Simulation summary

BPH5Br (Cmc2_1, orthorhombic)
functional: HSE06+D3
mean atomic volume: 15 Å^3/atom

Mg3Al2O6 (R3m)
functional: MACE-MPA-0 (machine-learned potential)
compression modulus: 155 GPa

ordered Hf0.5Ti0.5In0.5Al0.25Ga0.25 (Pmm2, orthorhombic)
functional: DFT-PBEsol
electronic density of states near the Fermi level (within about 0.4 eV): 0.735 states/eV per atom

HfPtSSe3 (Pm)
functional: BEEF-vdW
compression modulus: 21 GPa

Fe4CoNi3 (P4mm, tetragonal), under biaxial strain of +2% in the (100) plane
functional: MACE-MPA-0 (machine-learned potential)
mean atomic volume: 12 Å^3/atom

wurtzite BeO, [11-20]–[1-100] shear strain: +3.6%
functional: DFT-HSE06
theoretical band gap: 9.6 eV
expt.: unstrained BeO (wurtzite, P63mc): band gap 10.6 eV

CF4 phase II
functional: rev-vdW-DF2
E_f: -1.9 eV per atom

Ir2Pb (Pnma, orthorhombic), constrained to the Ir2Sn lattice
functional: DFT-r2SCAN
compression modulus: 281 GPa